Computed values

## TaSSe (No. 187)
PBE+D3(BJ) results
density: 8.212 g/cc
nearest-neighbor distance averaged over all atoms: 2.531 Å
lattice constant a: 3.361 Å
c: 24.15 Å
mean Ta–neighbor distance (6 nearest neighbors): 2.532 Å

## Li2Rb2SeS (No. 25), 3/3 superlattice
DFT-PBEsol results
heat of formation: -1.21 eV per atom

## MoSSe, 2D sheet, parallel-stacked bilayer, S on top of Mo
vdW-DF-C09 results
calculated electronic band gap: 0.91 eV

## hafnium(IV) sulfide (HfS2), 2D sheet, parallel-stacked bilayer, S on top of Hf
PET-MAD-S 1.6+D3(BJ) (machine-learned potential) results
interlayer binding energy of the bilayer: 0.304 J/m2

## indium(II) sulfide (InS), 2D sheet, bilayer, one layer rotated by 180°, S at the hollow site
r²SCAN+D3(BJ) results
calculated electronic band gap: 1.73 eV

## InGaNAs (No. 156)
rSCAN results
remark: doubtful: it includes the strain energy of another functional's geometry
heat of formation: 0.13 eV per atom

## VTiO4 (No. 65), 1/1 superlattice
DFT (LDA) results
density of states within about 0.4 eV of the Fermi energy: 0.446 states/eV per atom
spin polarisation near the Fermi level: 80.33 %
largest single-site spin moment (m_max): 0.719 μ_B

## InGaTe2, sheet, two layers, parallel, Te over a hollow
vdW-DF-cx results
remark: doubtful
IP: 4.78 eV

## AlIn2Sb3 (No. 156)
DFT-r2SCAN results
remark: doubtful: it includes the strain energy of another functional's geometry
heat of formation: -0.23 eV per atom

## Ti6AlInC2 (Pmma), 2 + 2 superlattice
DFT (LDA) results
density of states within about 0.4 eV of the Fermi energy: 0.677 states/eV per atom

## Sn4TeSSe2 (P4/mmm), 1 + 1 superlattice
DFT-PBE results
c: 12.17 Å

## tungsten(IV) sulfide (WS2) (No. 194)
PBE+D3(BJ) results
VRH shear modulus G: 49.59 GPa
E_Hill: 119.0 GPa
elastic tensor component C11: 253.9 GPa
elastic tensor component C12: 53.38 GPa
elastic tensor component C13: 10.94 GPa
elastic tensor component C33: 67.41 GPa
experiment: WS2 (P63/mmc): Young's modulus 302.4 GPa (monolayer)

## TaNbCN (P3m1), 3 + 3 superlattice
DFT (LDA) results
density of states within about 0.4 eV of the Fermi energy: 0.468 states/eV per atom

## VCsI3 (No. 194)
DFT-r2SCAN results
density: 4.619 g/cc
nearest-neighbor distance averaged over all atoms: 3.116 Å
lattice constant a: 8.216 Å
c: 6.943 Å
mean I–neighbor distance (2 nearest neighbors): 2.868 Å
experiment: a = 8.124, c = 6.774 Å (diffraction)

## plumbous chloride (PbCl2), 2D sheet, bilayer, 0° twist, Cl atop Cl
rev-vdW-DF2 results
interlayer binding energy of the bilayer: 0.082 J/m2

## ZrHf3SiCN2 (No. 6), 1/1 superlattice
PET-MAD-S 1.6 (machine-learned potential) results
cell volume per atom: 13.8 A^3/atom

## Cd2AsI, 2D sheet, bilayer, one layer rotated by 180°, I at the hollow site
HSE06@PBE results
remark: doubtful
IP: 4.62 eV

## Mo4S4Se3Te (No. 6)
r²SCAN+D3(BJ) results
heat of formation: -0.83 eV per atom

## WSTe, 2D sheet, parallel-stacked bilayer, S on top of Te
PBE+D3(BJ) results
remark: doubtful
IP: 3.14 eV

## Bi2SeTe2, 2D sheet
DFT (LDA) results
heat of formation: -0.19 eV per atom

## NaRbH2O2 (No. 6)
RPBE results
heat of formation: -1.27 eV per atom

## Zr3CN (No. 155)
DFT (LDA) results
density of states within about 0.4 eV of the Fermi energy: 0.616 states/eV per atom

## NiPdMnFe (No. 47)
DFT-PBEsol results
heat of formation: 0.04 eV per atom

## ZrSSe, 2D sheet, 180°-twisted bilayer, S-on-S stacking
PBE+D3(BJ) results
IP: 5.76 eV